- tausonite (SrTiO3), under biaxial strain of -0.75% in the (001) plane: PET-MAD-S 1.6 (machine-learned potential) atomic volume 11.8 A^3/atom [experiment: unstrained SrTiO3 (Pm-3m): volume 11.91 Å³/atom (diffraction)]